{"compound": "MgZn2O3", "space_group": "P-3m1, #164", "system": "+0.8% equibiaxial strain in (0001)", "method": "HSE06", "strain perpendicular to the (0001) plane [%]": -0.500}
{"compound": "BaPbHfNbO6", "space_group": "P42/mmc", "method": "r2SCAN", "calculated density [g/cc]": 8.512, "average nearest-neighbor distance ⟨dNN⟩ [Å]": 2.211, "cell length a [Å]": 5.810, "lattice parameter c [Å]": 8.228}
{"compound": "Hf5C4O", "space_group": "Immm, #71", "method": "PBEsol", "lowest zone-center optical phonon frequency (negative if imaginary) [cm⁻¹]": 104.2}
{"compound": "Nb2WCo5", "space_group": "Imm2", "method": "PBEsol", "calculated VBM–CBM gap [eV]": 0.00}
{"compound": "Fe3Co2Pt", "space_group": "P-3m1, #164", "method": "MACE-MPA-0 (machine-learned potential)", "remark": "without LO-TO splitting", "top zone-centre optical mode [cm⁻¹]": 255}
{"compound": "Ni11Si5", "space_group": "Pm-3m, #221", "method": "MACE-MPA-0 (machine-learned potential)", "remark": "without LO-TO splitting", "top zone-centre optical mode [cm⁻¹]": 365}
{"compound": "CoPtNi2Si5", "space_group": "Imm2, #44", "method": "HSE06", "remark": "doubtful: it includes the strain energy of another functional's geometry", "E_form [eV per atom]": -0.33}
{"compound": "ScGa3Al3N7", "space_group": "Cm, #8", "system": "ε_[010] = -3%, uniaxial", "method": "r2SCAN", "electron effective mass [m_e]": 0.30}
{"compound": "Au2HgSiSe4", "space_group": "I-42m", "method": "PBEsol", "remark": "without LO-TO splitting", "top zone-centre optical mode [cm⁻¹]": 369}
{"compound": "TaNb5C3Se6", "space_group": "Cm, #8", "method": "BEEF-vdW", "E_form [eV per atom]": -0.80}
{"compound": "MgSnZn2O4", "space_group": "P2/m", "method": "PBEsol", "calculated direct band gap [eV]": 1.369}
{"compound": "MgCdGe", "space_group": "F-43m, #216", "method": "HSE06", "calculated VBM–CBM gap [eV]": 0.00}
{"compound": "BaMg3O4", "space_group": "Cmmm, #65", "method": "mBEEF", "electron effective mass [m_e]": 0.33}
{"compound": "molybdenum digermanide", "space_group": "P6_222, #180", "system": "-0.75% equibiaxial strain in (0001)", "method": "PBEsol", "V/N [Å^3/atom]": 14.7, "experiment": "unstrained MoGe2 (Pnma): volume = 15.65 Å³/atom (diffraction)"}
{"compound": "Bi6Se5", "space_group": "C2/m, #12", "method": "PET-MAD-S 1.6 (machine-learned potential)", "remark": "without LO-TO splitting", "top zone-centre optical mode [cm⁻¹]": 141}
{"compound": "Mg5Co6Al", "space_group": "Immm, #71", "method": "r2SCAN", "E_form [eV per atom]": 0.15}